Crystal	Space group	System	Method	Remark	Calculated VBM–CBM gap [eV]	expt.
cotunnite-type SnCl2	#62	geometry: r2SCAN-rVV10	G0W0 from r²SCAN, plus r²SCAN's shift by spin-orbit coupling	-	4.74	band gap = 3.9 eV
cotunnite (PbCl2)	Pnma	on the r2SCAN+rVV10 structure	r²SCANh	-	4.90	band gap = 4.86 eV (orthorhombic, 5 K, from n=1 and n=2 excitons, assumed hydrogenic, exciton series)
Pb2V2O5(SeO3)2	#2	-	HSE06 hybrid DFT	-	3.82	Pb2V2O5(SeO3)2 (triclinic): band gap = 2.39 eV
NdScO3	#62	structure relaxed at the r²SCAN level	G0W0 from r²SCAN	4f levels left out	6.89	NdScO3 (Pnma): optical gap = 5.52 eV (extrapolated as a direct edge, at an unstated temperature, by spectroscopic ellipsometry, on a film)
Li2ZrF6	P-31m	-	r²SCANh	-	8.67	-
NaInSe2	R-3m	-	rev-vdW-DF2	-	0.94	-
LiLuF4	I41/a	-	B3LYP	-	10.08	band gap = 11.0 eV (scheelite)
Cs2SO4	Pnma	-	DFT (PBEsol)	-	5.28	-